wurtzite GaSb (space group P6_3mc) was studied in DFT (PBE), where its volume equals 30.0 Å³ per atom.
ordered Zr0.25Ti0.75Si0.5Ge0.5 (space group Pm) (+1.6% biaxial strain in the (010) plane) was studied in DFT (PBE), where its volume equals 16.7 Å³ per atom.
In3Li (space group Pm-3m) was studied in DFT (PBEsol), where its volume equals 22.2 Å³ per atom.
Within DFT-LDA, Ge2Ga2Te5 (space group P-3m1) is found to have a volume of 25.8 Å³ per atom.
Within PET-MAD-S 1.6 (machine-learned potential), ordered Al1.5Ga0.5O3 (space group R-3) (R-3 order with 29% unlike pairs) is found to have a volume of 8.8 Å³ per atom.
Within PET-OMAD-S (machine-learned potential), Si2CGe (space group P3m1) (+3% biaxial strain in the (0001) plane) is found to have a volume of 16.3 Å³ per atom.
When GeO2 (P42/mnm) at ambient pressure is measured, the volume is 9.21 Å³/atom (diffraction). Within DFT (r2SCAN), beta-quartz GeO2 (at 4 GPa) is found to have a volume of 15.8 Å³ per atom.
Al2In2S5O (space group C2) (+1% uniaxial strain along [100]) was studied in PET-OMAD-S+D3(BJ) (machine-learned potential), where its volume equals 17.3 Å³ per atom.
In experiments on HfO2 (Fm-3m), the volume is 11.15 Å³/atom (diffraction). cubic HfO2 (space group Fm-3m) was studied in DFT (PBE), where its volume equals 10.8 Å³ per atom.
Within DFT (PBE), ordered Al0.75In0.25 (space group Pm-3m) (-1.5% biaxial strain in the (111) plane) is found to have a volume of 18.9 Å³ per atom.
HgMnCs2F6 (space group I4/mmm) was studied in PBE+U, where its volume equals 18.5 Å³ per atom.
Zn4Mg2S3Se3 (space group P3m1) was studied in DFT (PBEsol), where its volume equals 21.8 Å³ per atom.
When unstrained ZnTe (F-43m) is measured, the volume is 28.08 Å³/atom (diffraction). Within BLYP+D3, ZnTe (space group F-43m) (+1.2% biaxial strain in the (001) plane) is found to have a volume of 29.9 Å³ per atom.
In experiments on NiSb (P63/mmc), the volume is 17.28 Å³/atom (diffraction). NiSb (space group F-43m) was studied in PET-OMat-S (machine-learned potential), where its volume equals 23.0 Å³ per atom.
GeSi4C4Sn (space group P3m1) was studied in MACE-MPA-0 (machine-learned potential) (remark: doubtful: it relaxed to a cell whose proportions differ from the given one's by over 8%), where its volume equals 13.4 Å³ per atom.
α-AlTi3C2 (-3% biaxial strain in the (0001) plane) was studied in DFT (r2SCAN), where its volume equals 12.1 Å³ per atom.